r²SCAN gives Mn2FeRh4Sb [P4/mmm] a formation energy of -0.42 eV/atom.

r²SCAN predicts that orthorhombic Ga₂ScY [Cmcm, No. 63] has a formation energy of -0.62 eV/atom.

vdW-DF3-opt2 predicts that monoclinic boron trisulfide (B₂S₃) [Cm, No. 8] has a formation energy of -0.41 eV/atom. As measured, B2S3 (phase not stated) has a formation enthalpy of -57 kcal/mol (298 K).

r²SCAN gives rhombohedral TaIr₂HfSr₄O₁₂ [R3̄, No. 148] a formation energy of -2.71 eV/atom.

HSE06 predicts that CaLa5Si12ON21 [P1] has a formation energy of -1.46 eV/atom.

r²SCAN predicts that cubic Ga₁₆Ir₁₄Co [Fm3̄m, No. 225] has a formation energy of -0.42 eV/atom.

r²SCAN predicts that Ni5Sn [C2/m] has a formation energy of -0.03 eV/atom.

r²SCAN predicts that trigonal Ag₁₄Ni₄₅Ge₁₆ [P3̄, No. 147] has a formation energy of -0.16 eV/atom.

r²SCAN predicts that rhombohedral ThAl₂SrO₆ [R32, No. 155] has a formation energy of -3.54 eV/atom.

r²SCAN+rVV10 predicts that HgGaSbTe [R3m] has a formation energy of -0.18 eV/atom.

r²SCAN+rVV10 gives KGe4Nb16Te16 [P4/m] a formation energy of -0.61 eV/atom.

r²SCAN+rVV10 gives orthorhombic Fe₃Ti₂Si [Immm, No. 71] a formation energy of -0.42 eV/atom. In experiments on Fe3Ti2Si (alloy, P63/mmc), the formation enthalpy is -335.4 kJ/mol (isoperibolic calorimetry).